Simulation summary

Crystal  Symmetry  Case  measured  Theory  Remark  Theoretical band-gap energy [eV]
MgAl2O4  P4122  -  -  hybrid DFT (HSE06)  -  7.1
CuAsTe  Pnma  -  -  hybrid DFT (HSE06)  -  0.0
dithallium tritelluride (Tl2Te3)  C2/c  -  band gap = 0.7 eV (single crystal, conductivity and Hall effect)  hybrid DFT (HSE06)  -  1.1
Ca4Sb3  I-43d  -  -  hybrid DFT (HSE06)  -  0.0
In31SbTe32S16  Cm  -  -  HSEsol  -  1.4
BaAl2O(BO3)2  R32  -  optical gap = 6.19 eV  DFT (r2SCAN)  -  5.3
Nb2TiZnO8  P2  -  -  DFT (r2SCAN)  -  3.0
M-fergusonite terbium niobate  -  -  -  DFT (r2SCAN)  4f levels left out  4.2
Y6Co2Hg  Immm  -  -  DFT (r2SCAN)  -  0.0
GaCd2CuS4  I-42m  -  -  hybrid DFT (HSE06)  -  1.9
CaZn15Nb8N24  P1  -  -  r2SCANh  -  3.1
SnZrO4  Cmmm  start: r²SCAN  -  GW (G0W0 from r2SCAN)  -  4.4
HgCu2SiS4  Pmn2_1  -  -  r2SCAN+rVV10  -  0.8
lead-tin yellow type I (Pb2SnO4)  P4_2/mbc  -  -  G0W0 with spin-orbit coupling  -  3.7
In24FeSi11S36  P1  -  -  hybrid DFT (HSE06)  -  1.3
Ne63Cu  Fm-3m  -  -  hybrid DFT (HSE06)  -  1.8
As2Se2S  C2/m  -  As2Se2S (amorphous): optical gap = 1.62 eV (298 K, glass; edge at 15% transmission, 0.178 cm thick (absorption about 8 cm-1), optical transmission)  hybrid DFT (HSE06)  -  1.1
CdMgSi2As4  I-4  -  -  G0W0 with spin-orbit coupling  -  2.0
Dy2Te5O13  P-1  -  -  r2SCAN+rVV10  4f levels left out  3.4
HfMg4N4  P-1  -  -  hybrid DFT (HSE06)  -  2.3
Ba2Si5N8  Pmn2_1  -  optical gap = 4.43 eV (at an unstated temperature, by diffuse reflection, on a powder)  hybrid DFT (HSE06)  -  4.2
CuTe8S7O32  P1  -  -  hybrid DFT (HSE06)  -  3.4
SnCdK2O4  C2  -  -  DD-RSH-CAM with spin-orbit coupling  -  4.9
MnNb3S6  P6322  -  band gap = 0 eV (metallic, no gap)  DFT (r2SCAN)  -  0.0